Formula	Space group	Case	Method	Remark	Result	experiment
BiSbTe2I2	#6	-	r2SCAN+D4	-	calculated Eg 1.25 eV	-
RuN2	Pnnm	-	SCAN	-	calculated Eg 0.00 eV	-
In2AlGaN3As	#6	-	hybrid DFT (HSE06)	-	mean atomic volume 15.5 A^3/atom	-
CaS2	I4/mcm	-	DFT-LDA	-	electron effective mass 0.59 mₑ	-
Y2TiNbSi2	#115	-	DFT (PBEsol)	-	calculated Eg 0.00 eV	-
CuAlGaS3Br	Cm	+1.5% shear strain between [001] and [010]	DFT (r2SCAN)	-	lowest zone-center optical phonon frequency (negative if imaginary) 54.30 1/cm; orientationally averaged electronic relative permittivity εr,∞ 5.379; zero-frequency electronic refractive index (directional average) 2.319	-
La2AgAuIn2Ga4	#5	-	vdW-DF-C09	-	DOS within ~0.2 eV of EF 0.312 states/eV per atom	-
Cs2PdS2	#71	-	MS1	-	harmonic mean of the directional hole effective masses 1.393 mₑ	-
HfCuSi2	#129	+2.4% biaxial (001) strain at constant perpendicular cell length	PET-OMat-S (machine-learned potential)	without LO-TO splitting	ω_max(Γ) 319 1/cm	-
ZrSiO4 (zirconium silicate)	#141	+4.5% biaxial (110) strain at constant perpendicular cell length	r2SCAN+D3(BJ)	without LO-TO splitting	ω_max(Γ) 896 1/cm	unstrained ZrSiO4 (zircon, tetragonal, I41/amd): highest zone-centre phonon = 1008 cm⁻¹ (Raman spectroscopy)
Zr2AuC	#194	-	DFT (PBEsol)	-	electron-phonon resistivity at 300 K 47.1 micro-ohm cm	-
NbS2H	#160	-	rev-vdW-DF2	-	formation enthalpy -0.99 eV/atom	-
BaCa2P2	#164	-	DFT (r2SCAN)	-	C33 58.52 GPa; C44 32.68 GPa; Poisson's ratio (Voigt–Reuss–Hill average) 0.258; isotropic aggregate VP 5.003 km s⁻¹; transverse elastic wave velocity in the polycrystal 2.858 km s⁻¹; elastic-constant Debye temperature TD 301.1 K	-
Cd3SbClI2	#6	-	hybrid DFT (HSE06)	without LO-TO splitting	ω_max(Γ) 196 1/cm	-
IrRuO4	#65	m/n superlattice, m = 1, n = 1	DFT-LDA	-	formation enthalpy -1.40 eV/atom	-
TiTa2Mo6	P-31m	-	MS1	-	formation enthalpy -0.12 eV/atom	-
CuZn2Ge	P63/mmc	-	SevenNet-l3i5 (machine-learned potential)	-	formation enthalpy 0.05 eV/atom	-
Cd3HgSe2Te2	#156	-	vdW-DF2	-	G_VRH 10.39 GPa; isotropic Young's modulus in the Voigt–Reuss–Hill (VRH) scheme 28.10 GPa; C11 45.94 GPa; C12 26.80 GPa; C13 21.22 GPa; C33 55.31 GPa	-
ZrSnS4	I-4	-	PET-OMat-S (machine-learned potential)	-	formation enthalpy -0.77 eV/atom	-
Cd3ZnSe3Te	#8	-	hybrid DFT (HSE06)	-	minimum distance from Te to its nearest neighbors 2.650 Å; largest Te–ligand distance in the first coordination shell 2.807 Å	-
Sc3InN4	Cmmm	+3% biaxial strain in the (001) plane	PET-MAD-S 1.6 (machine-learned potential)	-	mean atomic volume 12.2 A^3/atom	-
SnHfO3	#160	-	DFT (r2SCAN)	without LO-TO splitting	ω_max(Γ) 598 1/cm	-
CuAu-I-type MnPd	-	ε_[001] = +1%, uniaxial	DFT (PBEsol)	-	DOS within ~0.4 eV of EF 0.568 states/eV per atom; highest Gamma-point phonon wavenumber of the calculated cell 220.9 1/cm; highest spin magnetic moment among all atomic sites 3.700 μ_B; strain energy 0.600 meV atom⁻¹; applied uniaxial stress (σ > 0 for tension) 1.300 GPa	unstrained MnPd (CuAuI type, P4/mmm): ordered moment = 4.4 μB (for Mn, 298 K, neutron diffraction)
α-Sn	Fd-3m	+2.25% shear strain between [110] and [001]	optB88-vdW	-	DOS within ~0.2 eV of EF 0.089 states/eV per atom; strain energy 1.340 meV atom⁻¹; τ 0.523 GPa	-